Computed values

compound, space group, functional, result, measured
monoclinic nickel metavanadate (NiV2O6), P21/c, DFT-PBEsol, density ρ 4.94 g/cm³, -
tetragonal barium zincate (BaZnO2), I-42d, HSEsol, atomic volume 15.3 Å3/atom, BaZnO2 (P3121): volume 17.00 Å³/atom (diffraction)
monoclinic sulfur dibromide (SBr2), Cc, r2SCAN+D4, formation enthalpy 0.06 eV atom⁻¹, -
tetragonal AlCuSr2O4, P4/mmm, DFT (r2SCAN), atomic volume 13.6 Å3/atom, -
rhombohedral TiCrO3, R-3, r2SCAN+rVV10, "theoretical smallest direct band-gap energy Eg,dir 0.36 eV", -
trigonal HfSrF6, P-31c, hybrid DFT (HSE06), "theoretical smallest direct band-gap energy Eg,dir 9.14 eV; density ρ 3.78 g/cm³; energy relative to competing phases 14 meV per atom", -
orthorhombic Sn2NiLa, Cmcm, DFT (r2SCAN), G 39 GPa; elastic modulus 101 GPa, -
tetragonal MnZnCl4, I-4, a test of r2SCAN+U+rVV10's magnetic order (no splitting calculated), average altermagnetic splitting ⟨ΔE⟩ from HSE06 0.000 eV, -
tetragonal AlGa3Sm, I-4m2, DFT (r2SCAN), density ρ 6.63 g/cm³; energy relative to competing phases 52 meV per atom; electronic DOS g(EF) 0.39 per eV per atom, -
MnSnTe5, I-4, r2SCAN+rVV10, "theoretical smallest direct band-gap energy Eg,dir 0.95 eV", -
rhombohedral Ti3AlTlO8, R-3m, hybrid DFT (HSE06), "theoretical smallest direct band-gap energy Eg,dir 3.62 eV", -
monoclinic Fe2Mn2SiP, Pm, DFT (r2SCAN), theoretical band gap Eg 0.00 eV, -
tetragonal Zn2Pd2Sr, I4/mmm, r2SCAN+rVV10, atomic volume 19.1 Å3/atom, -
rhombohedral TiKSe2, R-3m, DFT-PBEsol, formation enthalpy -1.21 eV atom⁻¹, -
monoclinic Y2LuO4F, C2/m, hybrid DFT (HSE06), net magnetization 0.00 μB/atom, -
orthorhombic Co2U3Ge7, Cmmm, DFT (r2SCAN), density ρ 10.21 g/cm³; energy relative to competing phases -22 meV per atom; cohesive energy per atom 4.81 eV atom⁻¹; electronic DOS g(EF) 0.40 per eV per atom, -